* CuP2 (space group P21/c), +0.8% uniaxial strain along [010]: DFT (PBEsol) lattice constant a 5.723 Å, length of lattice vector b 4.802 Å, lattice parameter c 7.409 Å, mass per unit volume 4.440 g cm⁻³, mean distance to the closest neighbouring atom 2.211 Å, minimum first-shell coordination distance d_min of Cu 2.237 Å; vs experiment: CuP2 (P21/c): a = 5.8, b = 4.806, c = 7.526 Å (X-ray diffraction, on the paper's own axes); unstrained CuP2 (P21/c): density 4.2 g/cm³
* GaTaAs2Br2 (space group Pm, no. 6), pressurized to 1 GPa: HSE06 hybrid DFT calculated VBM–CBM gap 0.7 eV
* ordered Ge0.375Sn0.375Si0.25 (space group Cm, no. 8), pressurized to 4.5 GPa: vdW-DF2 average volume per atom 29 Å3/atom
* AlScSi2O7 (space group C2, no. 5): SevenNet-0 (machine-learned potential) lowest optical-branch frequency at the BZ center (negative for an imaginary mode) 125.1 cm^-1
* Mo2ZrSi2 (space group I4/mmm): SevenNet-l3i5 (machine-learned potential) (remark: without LO-TO splitting) highest phonon wavenumber at q = 0 (without LO–TO splitting) 496 cm^-1
* orthorhombic PVO4 (space group Cmcm, no. 63): WC (remark: not the ground state) calculated VBM–CBM gap 0.0 eV
* moschelite (HgI), [100] axis strained uniaxially by -0.75%: r2SCAN+D3(BJ) average volume per atom 36 Å3/atom; vs experiment: unstrained HgI (I4/mmm): volume 34.92 Å³/atom (150 K, diffraction)
* hexagonal-diamond Ge, [11-20] axis strained uniaxially by +1%: DFT (PBEsol) average volume per atom 23 Å3/atom; vs experiment: unstrained Ge (Fd-3m): volume 22.64 Å³/atom (298 K, diffraction)
* zincblende ZnS, [111] axis strained uniaxially by +2%: Stillinger-Weber (force field) average volume per atom 20 Å3/atom; vs experiment: unstrained ZnS (F-43m): volume 19.09 Å³/atom (diffraction)
* HfZrO4 (space group Cmmm): DFT (PBE) formation energy from the elements -3.4 eV/atom
* NaLaSn2O6 (space group I-42m, no. 121): WC conduction-band effective mass 0.28 m0
* Cd6S2Se3Te (space group P3m1, no. 156): Stillinger-Weber (force field) bulk modulus 53 GPa
* ordered ZnSe0.5Te0.5 (space group R3m, no. 160): Stillinger-Weber (force field) bulk modulus 78 GPa
* PtMn3 (space group Pm-3m): SevenNet-l3i5 (machine-learned potential) average volume per atom 12 Å3/atom; vs experiment: volume 14.08 Å³/atom (diffraction)
* Ru5Co4Ni (space group P4/mmm), on the lattice of Fe5Co4Ni: DFT (PBE) magnetization M 0.6 Bohr magnetons per atom
* InAlO3 (space group R32, no. 155): WC calculated smallest direct gap 2.533 eV
* Mg4SnSiO8 (space group P2/m, no. 10), pressurized to 6 GPa: HSE06@PBE calculated smallest direct gap 5.410 eV
* InSb, [111] axis strained uniaxially by -1%: r2SCAN meta-GGA lattice constant a 6.545 Å, mass per unit volume 5.605 g cm⁻³, mean distance to the closest neighbouring atom 2.827 Å, minimum first-shell coordination distance d_min of In 2.827 Å, longest In–neighbour distance in the first coordination sphere 2.837 Å, average strain perpendicular to the loading direction 0.260 %; vs experiment: unstrained InSb (F-43m): a = 6.479 Å (298 K); unstrained InSb (zincblende, F-43m): density 5.8 g/cm³ (300 K)
* ordered Mg0.5Zn0.5Se (space group P3m1, no. 156): HSE06@PBE calculated smallest direct gap 2.642 eV
* Ba3PbNb2O9 (space group P63/mmc, no. 194), +0.5% isotropic strain within the (0001) plane: DFT (PBEsol) calculated VBM–CBM gap 2.7 eV
* CoMgCr4O8 (space group F-43m, no. 216): r2SCAN meta-GGA (remark: not the ground state) conduction-band effective mass 2.04 m0
* γ-WO3, -1% isotropic strain within the (001) plane: DFT (PBEsol) average volume per atom 14 Å3/atom; vs experiment: unstrained WO3 (P21/c): volume 13.22 Å³/atom (diffraction)
* Pb2CuTlO5 (space group P4/mmm, no. 123): MACE-MPA-0 (machine-learned potential) lowest optical-branch frequency at the BZ center (negative for an imaginary mode) -133.2 cm^-1
* FeCoPtRh (space group Pmmm, no. 47): DFT-LDA near-Fermi-level density of states (DOS, window half-width ≈ 0.2 eV) 1.175 states/eV per atom, average Fermi velocity 3.025 10⁵ m/s, spin polarization near the Fermi level 12.90 %, largest on-site spin moment 2.719 Bohr magnetons